{"compound": "GaB2N2P", "space_group": "I-4m2", "system": "+3.6% biaxial strain in the (001) plane, other dimensions held", "method": "DFT-r2SCAN", "hole effective mass (harmonic mean over directions) [m_0]": 0.363, "E(ε) − E(0) [meV/atom]": 35.24, "mean in-plane stress (negative in compression) [GPa]": 15.35}
{"compound": "rhombohedral MgSiS3", "space_group": "R-3", "method": "DFT-PBEsol", "hole effective mass (harmonic mean over directions) [m_0]": 0.666, "Voigt–Reuss–Hill shear modulus [GPa]": 45.05, "Hill-averaged Young's modulus [GPa]": 114.9, "elastic modulus C11 [GPa]": 163.2, "elastic modulus C12 [GPa]": 65.96}
{"compound": "rhombohedral Sr2AsBr", "space_group": "R-3m", "method": "WC", "hole effective mass (harmonic mean over directions) [m_0]": 0.531, "Voigt–Reuss–Hill shear modulus [GPa]": 19.38, "Hill-averaged Young's modulus [GPa]": 48.52, "elastic modulus C11 [GPa]": 64.57, "elastic modulus C12 [GPa]": 19.60}
{"compound": "PbCl2", "space_group": "Fm-3m", "system": "on the lattice of BaCl2", "method": "DFT (LDA)", "hole effective mass (harmonic mean over directions) [m_0]": 1.709}
{"compound": "c-BN", "system": "uniaxially strained by +2.4% along [110]", "method": "TPSS", "hole effective mass (harmonic mean over directions) [m_0]": 0.552, "E(ε) − E(0) [meV/atom]": 8.740, "axial stress under uniaxial loading (tensile positive) [GPa]": 19.64}
{"compound": "delafossite CuAlO2", "space_group": "R-3m", "method": "TPSS", "remark": "doubtful", "hole effective mass (harmonic mean over directions) [m_0]": 1.993, "lab value": "hole mass 0.9 m_e (delafossite 3R, single crystal, in the basal plane, 300 K, ARPES)"}
{"compound": "tetragonal Al3P2Sb", "space_group": "I-4m2", "method": "DFT-PBE", "remark": "doubtful", "hole effective mass (harmonic mean over directions) [m_0]": 0.269}
{"compound": "trigonal YScGaN3", "space_group": "P3m1", "system": "constrained to the YScInN3 lattice", "method": "PBE+SOC", "hole effective mass (harmonic mean over directions) [m_0]": 0.605}
{"compound": "wurtzite ZnTe", "method": "DFT-PBEsol", "hole effective mass (harmonic mean over directions) [m_0]": 0.225, "lab value": "ZnTe (zincblende, F-43m): hole mass 0.65 m_e (300 K)"}
{"compound": "CdTe", "system": "+2.4% isotropic strain within the (001) plane", "method": "PBE+D3(BJ)+SOC", "hole effective mass (harmonic mean over directions) [m_0]": 0.078, "lab value": "unstrained CdTe (F-43m): hole mass 0.72 mₑ (of the heavy hole)"}
{"compound": "beta-cristobalite SiO2", "space_group": "I-42d", "system": "under 4 GPa pressure", "method": "PBE+D3", "remark": "doubtful", "hole effective mass (harmonic mean over directions) [m_0]": 5.230}
{"compound": "trigonal GaBP2", "space_group": "P3m1", "system": "+2.4% isotropic strain within the (0001) plane", "method": "DFT (LDA)", "hole effective mass (harmonic mean over directions) [m_0]": 0.314, "E(ε) − E(0) [meV/atom]": 13.69, "mean in-plane stress (negative in compression) [GPa]": 5.735}
{"compound": "rock-salt BaS", "space_group": "Fm-3m", "system": "-1% isotropic strain within the (001) plane", "method": "PBE+D3(BJ)+SOC", "hole effective mass (harmonic mean over directions) [m_0]": 0.557}
{"compound": "YAlN2", "space_group": "P4/nmm", "method": "SCAN", "hole effective mass (harmonic mean over directions) [m_0]": 0.435}
{"compound": "CuAu-ordered GaAlN2", "system": "+0.8% isotropic strain within the (001) plane", "method": "LAK", "hole effective mass (harmonic mean over directions) [m_0]": 0.565, "E(ε) − E(0) [meV/atom]": 0.819, "mean in-plane stress (negative in compression) [GPa]": 1.889}
{"compound": "Ca2PI", "space_group": "R-3m", "system": "-2.4% biaxial strain in the (11-20) plane, other dimensions held", "method": "DFT-PBEsol", "hole effective mass (harmonic mean over directions) [m_0]": 0.619, "E(ε) − E(0) [meV/atom]": 9.879, "mean in-plane stress (negative in compression) [GPa]": -2.355}
{"compound": "Cu2O", "space_group": "Pn-3m", "system": "at 4 GPa", "method": "TPSS", "hole effective mass (harmonic mean over directions) [m_0]": 0.370, "lab value": "Cu2O (cuprite, Pn-3m) at ambient pressure: hole mass 0.7 m_e (single crystal, 1.2 K, magneto-absorption up to 32 T with exciton level fit)"}
{"compound": "O3-NaRhO2", "method": "revPBE", "remark": "doubtful", "hole effective mass (harmonic mean over directions) [m_0]": 6.335}
{"compound": "tetragonal ScAlN2", "space_group": "P-4m2", "system": "-0.75% isotropic strain within the (100) plane", "method": "GLLB-SC", "hole effective mass (harmonic mean over directions) [m_0]": 2.081}
{"compound": "tetragonal TiSiC2", "space_group": "P-4m2", "system": "+2% isotropic strain within the (110) plane", "method": "BLYP", "remark": "doubtful", "hole effective mass (harmonic mean over directions) [m_0]": 0.818}
{"compound": "wurtzite BeTe", "method": "DFT (LDA)", "hole effective mass (harmonic mean over directions) [m_0]": 0.347}
{"compound": "CaWO4", "space_group": "I41/a", "method": "GLLB-SC", "remark": "doubtful", "hole effective mass (harmonic mean over directions) [m_0]": 2.230}
{"compound": "cubic NaH", "space_group": "Fm-3m", "method": "revTPSS", "hole effective mass (harmonic mean over directions) [m_0]": 1.529}
{"compound": "tetragonal K2PdF4", "space_group": "P4/mmm", "method": "DFT-PBE", "remark": "doubtful", "hole effective mass (harmonic mean over directions) [m_0]": 1.478}
{"compound": "GaP", "system": "under 1 GPa pressure", "method": "DFT-r2SCAN", "hole effective mass (harmonic mean over directions) [m_0]": 0.227, "lab value": "GaP (cubic, F-43m) at ambient pressure: hole mass 0.6 m_e"}
{"compound": "tetragonal Li2CN2", "space_group": "I4/mmm", "system": "under 6 GPa pressure", "method": "PW91", "hole effective mass (harmonic mean over directions) [m_0]": 1.057}
{"compound": "trigonal YGaN2", "space_group": "P3m1", "method": "DFT-PBEsol", "remark": "doubtful", "hole effective mass (harmonic mean over directions) [m_0]": 1.618}
{"compound": "tetragonal GePbC2", "space_group": "P-4m2", "method": "LAK", "hole effective mass (harmonic mean over directions) [m_0]": 0.091}
{"compound": "tetragonal PbBrCl", "space_group": "P4/nmm", "method": "DFT-PBEsol", "remark": "doubtful", "hole effective mass (harmonic mean over directions) [m_0]": 0.604}
{"compound": "trigonal GaBNP", "space_group": "P3m1", "system": "-1.5% isotropic strain within the (0001) plane", "method": "DFT-PBE", "hole effective mass (harmonic mean over directions) [m_0]": 0.400}
{"compound": "tetragonal Zn3STe2", "space_group": "I-4m2", "method": "DFT-PBEsol", "hole effective mass (harmonic mean over directions) [m_0]": 0.211, "Voigt–Reuss–Hill shear modulus [GPa]": 26.37, "Hill-averaged Young's modulus [GPa]": 68.63, "elastic modulus C11 [GPa]": 100.8, "elastic modulus C12 [GPa]": 27.58}
{"compound": "3C-SiC", "space_group": "F-43m", "system": "under 3 GPa pressure", "method": "GFN1-xTB (tight binding)", "hole effective mass (harmonic mean over directions) [m_0]": 0.726, "lab value": "SiC (3C, F-43m) at ambient pressure: hole mass 0.45 m_e"}